Calculated properties

[rMS-RPBEl] NaSrInF6 (P312), at 10 gigapascals: computed min. direct gap = 6.410 eV
[TASK] Be2Zn3CdSe2Te4 (C2), -2% uniaxial strain parallel to [100]: computed min. direct gap = 2.506 eV
[HSE06 hybrid DFT] SiO2 (C2221), +3.6% shear deformation between [100] and [010]: computed min. direct gap = 7.516 eV [measured: unstrained SiO2 (P42/mnm): optical gap = 8.75 eV (single crystal, 290 K, optical absorption threshold)]
[r2SCANh] Na3Ag2AuF6 (C2/m), under biaxial strain of +1.6% in the (001) plane, other dimensions fixed: computed min. direct gap = 3.247 eV
[r2SCANh+SOC] Hf2CN4 (P-3m1): computed min. direct gap = 3.768 eV
[DFT (PBEsol)] BiTeF (P63mc), (0001) in-plane biaxial strain of -1%: computed min. direct gap = 1.471 eV
[PBEsol0] ZnO (F-43m), -2.4% uniaxial strain parallel to [001]: computed min. direct gap = 3.020 eV, ΔE vs. the undeformed cell = 1.216 meV/atom, uniaxial normal stress (compression negative) = -1.337 GPa [measured: unstrained ZnO (zinc blende, F-43m): band gap = 3.27 eV]
[HSE06 hybrid DFT] YSc2InN4 (P4mm), +0.75% biaxial strain in the (001) plane: computed min. direct gap = 1.464 eV
[r2SCAN0] Au2SnSSe2 (Cmc21), on the lattice of Ag2SnSSe2 (remark: doubtful): computed min. direct gap = 1.136 eV
[HSE06 hybrid DFT] Sr3GeO5 (P-43m), at 10 gigapascals: computed min. direct gap = 4.089 eV
[HSE06 hybrid DFT] BaCaOS (P63mc): computed min. direct gap = 4.575 eV
[HISS] MgCd2Hg2Se5 (I-4m2): computed min. direct gap = 1.311 eV, directionally averaged hole effective mass (harmonic mean) = 0.299 mₑ, isotropic shear modulus μ (Hill approximation) = 17.75 GPa, aggregate Young's modulus Y (VRH) = 48.02 GPa, elastic constant C11 = 83.92 GPa, elastic constant C12 = 32.39 GPa
[DD-r2SCANH] MgCd3Te4 (P3m1): computed min. direct gap = 2.295 eV
[mBJ] Sc2InN3 (I4/mmm), at 5 gigapascals: computed min. direct gap = 1.558 eV
[DSH] MgTe (F-43m), +1% uniaxial strain parallel to [110]: computed min. direct gap = 3.670 eV [measured: unstrained MgTe (F-43m): band gap = 3.6 eV]
[DFT-LDA] BaTa2As2O11 (R-3m), under biaxial strain of +2.4% in the (11-20) plane, other dimensions fixed: computed min. direct gap = 2.482 eV
[HSE06@PBE] CaMg2Sb2 (P-3m1), (0001) in-plane biaxial strain of +1%: computed min. direct gap = 1.766 eV
[revTPSS] Cu2CaGeS4 (I-42m): computed min. direct gap = 1.411 eV
[r2SCAN meta-GGA] Bi2Sn2O7 (C2/m), at 12 GPa: computed min. direct gap = 2.171 eV
[r2SCANh] KNaMg2Bi2 (P4mm): computed min. direct gap = 1.106 eV
[DFT-LDA] MgZn5O6 (P-3m1): computed min. direct gap = 1.328 eV
[TPSSh] Pb2SeTe (P-3m1): computed min. direct gap = 1.464 eV [measured: PbSe0.5Te0.5 (alloy, Fm-3m): band gap = 0.3 eV (300 K, optical gap)]
[HSE06 hybrid DFT] Mg4CdTe5 (R3m): computed min. direct gap = 2.555 eV
[HSE06 hybrid DFT] tetragonal SrHfO3, (100) in-plane biaxial strain of +3%: computed min. direct gap = 5.337 eV [measured: SrHfO3 (Pnma): band gap = 6.1 eV (film, spectroscopic ellipsometry)]